TeSe₂ (#92) / PBEsol / onset energy of strong light absorption (abs. coeff. 10/μm) 0.993 eV / 589 nm reflectivity 61.40 % / refractive index at 589 nm 4.138 / extinction coefficient κ (λ = 589 nm) 4.060 / refractive index at 193 nm 1.291 / extinction coefficient κ (λ = 193 nm) 1.278
Ba5Ga5Sn (P-6m2), +2.4% biaxial strain in the (0001) plane / r2SCAN / strain perpendicular to the (0001) plane -1.450 %
CaSrO₂ (#166), +1% (0001) biaxial strain / PET-OMat-S+D3(BJ) (machine-learned potential) / energy relative to the unstrained structure 1.903 meV/atom / mean in-plane normal stress in the tension-positive convention 1.951 GPa
HgLi₂SiSe₄ (#121) / r2SCAN / bulk modulus K 38 GPa
Ba₃OS₂ (#164), P3m1 atomic arrangement with 33% mixed pairs / r2SCAN+D3(BJ)-ATM / total energy with respect to the P3̄m1 configuration with 33% unlike-atom pairs 0.000 meV/atom
Sc3In3SnSe8 (R-3m), at 4 GPa / r2SCAN / DOS near EF (about ±0.4 eV) 0.228 states/eV per atom
TiAgBaNaS₄ (#82) / PBEsol (remark: doubtful) / static εr 13.5
Al₅Ag₂Ta (#139) / HSE06 / frequency of the lowest Γ-point optical mode (negative values denote imaginary frequencies) 81.87 cm-1
Ni₃W (#194) / r2SCAN+rVV10 (remark: doubtful: it includes the strain energy of another functional's geometry) / heat of formation 0.02 eV/atom
CuAl2-type In₂Ag, -0.75% [001] uniaxial strain / r2SCAN+SOC / DOS near EF (about ±0.2 eV) 0.383 states/eV per atom
Bi₂CaHg₂Na₂ (#166) / r2SCAN+SOC / heat of formation -0.42 eV/atom
Pd₄NiIr (#38), -0.75% (001) biaxial strain / PBEsol / atomic volume 13.8 Å³ per atom
Fe5B2 (C2/c) / PBEsol / heat of formation -0.27 eV/atom
Ti3Co3RuAl (C2221) / r2SCAN / atomic volume 13.2 Å³ per atom
Au₂B (#58), at p = 4 GPa / PBEsol / DOS near EF (about ±0.4 eV) 0.328 states/eV per atom
hcp Ni (P63/mmc) / PBEsol / net spin moment 0.64 μB/atom [measured: Ni (Fm-3m): saturation moment per atom = 0.6 μB (bulk)]
MgV2ZrO6 (R3), spins alternating (0001) planes / HSE12 / net spin moment 0.00 μB/atom
platinum (#166) / r2SCAN / ρ_calc 21.10 g/cm³ / average nearest-neighbor distance ⟨dNN⟩ 2.753 Å / unit-cell edge length a 2.753 Å / length of lattice vector c 21.05 Å / mean Pt-site bond distance (CN = 12) 2.791 Å [measured: Pt (native platinum, Fm-3m): density = 21.5 g/cm³]
Sn₃IrCe (#107) / HISS / DOS near EF (about ±0.2 eV) 0.231 states/eV per atom / spin polarization near EF -0.04 % / largest on-site spin moment 1.011 μ_B
AgCd2AlTe4 (I-42m) / PBEsol / atomic volume 32.0 Å³ per atom
YSeCl (Pmmn) / GLLB-SC / calculated Eg^dir 4.365 eV
Pb₂CaSrTe₄ (#74), Imma atomic arrangement with 62% mixed pairs / HSE06 / ρ_calc 6.244 g/cm³ / average nearest-neighbor distance ⟨dNN⟩ 3.255 Å / unit-cell edge length a 9.242 Å / lattice parameter b 13.08 Å / length of lattice vector c 9.261 Å
C₁₆H₂₄Cl₂N₂O₄ (#2), -1% (001) biaxial strain / rVV10 / atomic volume 8.4 Å³ per atom [measured: unstrained C16H24Cl2N2O4 (P-1): volume = 8.71 Å³/atom (100 K, diffraction)]
Mn3Pt (P-4m2), +3% biaxial strain in the (100) plane / MS-B86bl / DOS near EF (about ±0.4 eV) 0.666 states/eV per atom / largest on-site spin moment 3.426 μ_B [measured: unstrained Mn3Pt (cubic, Pm-3m): ordered moment = 3 μB (for Mn, 77 K)]